First-principles data

ATO-type AlPO4 at 320 K and 3.5 bar by PBE-D3(BJ) => ΔE vs. quartz 8.06 kJ/mol per T
CdTe, doped with 10^20.6 cm⁻³ Li, grown at 1000 °C with anion share 1 by our DFT code (r2SCAN) => log10 of the p-type carrier density in 1/cm³ 20.26, acceptor transition level relative to the VBM 0.0498 eV, log10 of the solubility limit in cm⁻³ 21.40, supersaturation expressed as a chemical potential difference -0.143 eV
AgCa3Ni8 (R-3m, no. 166) by r2SCAN => calculated band gap 0.00 eV
TaReO6 (Cm), (101) surface by r2SCAN+rVV10 (remark: perhaps lowered by a distortion) => surface energy σ 0.98 J/m2
H5Rb3Zn (I4/mcm, no. 140) by r2SCAN => net spin moment 0.00 Bohr magnetons per atom
Mg3Zr (Fm-3m, no. 225) by r2SCAN => calculated band gap 0.00 eV
InP:Mg (N_Mg = 10^18.4 cm⁻³, T_growth = 1000 °C, anion share = 0.7) by VASP (PBEsol with hybrid band edges) => log10 of the p-type carrier density in 1/cm³ 18.14, acceptor transition level relative to the VBM 0.0331 eV, log₁₀ of the concentration of compensating charges in cm⁻³ 17.72, log10 of the solubility limit in cm⁻³ 19.05, supersaturation expressed as a chemical potential difference -0.164 eV
aragonite-type BLaO3 by r2SCAN+rVV10 => V/N 12.2 A^3/atom; vs experiment: volume = 12.52 Å³/atom (diffraction)